Calculated properties

ordered W0.5Mo0.5SSe [P-6m2], +0.5% [1-100] uniaxial strain
functional: PBE+D3(BJ)
calculated band gap: 0.53 eV
experiment: W0.5Mo0.5SSe (alloy, P63/mmc): optical gap = 1.74 eV (nanostructure, UV-Vis absorbance)

BaAl2ZrO6 [P4/mmm]
functional: GW (G₀W₀@PBE)
calculated band gap: 3.01 eV

Pb2ZrGeO6 [Pmm2]
functional: PBE+D3(BJ)
calculated band gap: 2.11 eV

Fe2PtNi9 [P4/mmm], +1.5% biaxial strain in the (100) plane
functional: PBEsol
calculated band gap: 0.00 eV

ordered In0.5Ga0.5N [R-3m], under 16 GPa
functional: HSE06@PBE
calculated band gap: 2.04 eV
experiment: In0.5Ga0.5N (alloy, wurtzite, P63mc): band gap = 1.75 eV (film, 295 K, optical absorption)

CuIn2SnO6 [P-6m2], at 20 GPa
functional: HSE06
calculated band gap: 0.00 eV

MnLi2Sn [Fm-3m]
functional: LAK
calculated band gap: 0.00 eV

SiMoN2Cl4 [Amm2]
functional: HSE06@PBE
calculated band gap: 3.07 eV